DFT results

We ran HSE06 on Li7N2H (space group R-3m) and found that its theoretical band gap is 1.6 eV.
When InOsRuTa (space group F-43m, cubic) is calculated with r²SCAN+rVV10, the D_calc is 15.35 g cm⁻³, the energy relative to competing phases is 33 meV atom⁻¹ and the atomization energy per atom is 6.87 eV per atom.
When CaLi4Ge4 (space group Cmmm, orthorhombic) (spin polarization neglected) is calculated with r²SCAN, the heat of formation is -0.3 eV per atom.
We ran r²SCAN+rVV10, without spin-orbit coupling, over all directions on WTeSe (space group P6_3mc, hexagonal) and found that its electron effective mass m* is 0.50 m0.
We ran r²SCAN on K2Nb2O5 (space group P4/mmm) (remark: the magnetic order is undecided) and found that its magnetic moment is 0.2 μ_B/atom.
We ran r²SCAN on RuBa4H10 (space group Cmmm, orthorhombic) and found that its bulk modulus B is 36 GPa.
We ran r²SCAN on sulvanite-type Cu3TaSe4 (space group P-43m) and found that its bulk modulus B is 38 GPa.
When TbCuTe2 (space group P3m1) is calculated with the Hubbard-I limit (on PBEsol, with multiplets scaled to measurement), the valence of the f ion in the Hubbard-I limit is 3 and the Hubbard-I charge-transfer energy Δ_CT (filled bands → f shell) is 3.4 eV.